formula  space group  case  theory  remark  result  experiment
In3BN4  P-43m  -  PET-OMat-S (machine-learned potential)  -  longitudinal speed of sound in a polycrystal 6.204 km/s; transverse speed of sound in a polycrystal 3.426 km/s; elastic Debye temperature 485.5 K  -
CdSnO3  P21/m  -  QSGW  -  calculated band gap 3.52 eV  CdSnO3 (perovskite): band gap 3.0 eV
LaAlF6  R-3  -  SevenNet-l3i5 (machine-learned potential)  -  bulk modulus 11 GPa  -
TiWMoIr intermetallic  F4̄3m, cubic  -  HSE06  doubtful: it includes the strain energy of another functional's geometry  energy of formation -0.38 eV per atom  -
gold indium boride (Au₂In₂B)  Immm, orthorhombic  in the Ir₂In₂B lattice  r2SCAN  -  calculated band gap 0.00 eV  -
ZnSiO3  C2/m  -  HSE06  -  calculated smallest direct gap 4.845 eV  -
ordered Ga₀.₅Al₀.₅P₀.₂₅As₀.₇₅  Fmm2, orthorhombic  (001) plane strained biaxially by +1.5%  OFR2  -  calculated smallest direct gap 1.309 eV  -
gray Se  -  pressure: 4 GPa  r2SCAN+D3(BJ)  -  lowest optical phonon at the zone centre (negative if imaginary) 139.1 cm⁻¹; mean lattice thermal conductivity at 300 K 4.603 W/(m K); lattice thermal conductivity across the c axis at 300 K 2.952 W/(m K); lattice thermal conductivity along the c axis at 300 K 7.904 W/(m K); mean lattice thermal conductivity at 300 K with a single isotope of each element 4.718 W/(m K)  Se (gray, P3121) at ambient pressure: thermal conductivity 1.31 W/(m K) (in the basal plane, 300 K), thermal conductivity 4.52 W/(m K) (along c, 300 K); Se (hexagonal, P3121) at ambient pressure: thermal conductivity 2.04 W/(m K) (298 K)
barium nickel oxide (BaNiO₃)  P6₃mc, hexagonal  +3% strain applied along the [112̄0] axis  PBEsol  -  volume 13.2 Å³ per atom  unstrained BaNiO3 (P63mc): volume 13.20 Å³/atom (diffraction)
strontium lead selenide (SrPb₃Se₄)  Cmmm, orthorhombic  -  r2SCAN  -  volume 29.9 Å³ per atom  -
Ba₂N₂H  C2/c, monoclinic  -  BEEF-vdW  -  volume 21.6 Å³ per atom  -
ordered Rb₀.₅Na₀.₅MgAs  P4mm, tetragonal  in the KNaMg₂As₂ lattice  r2SCAN+D4  -  static permittivity 13.0  -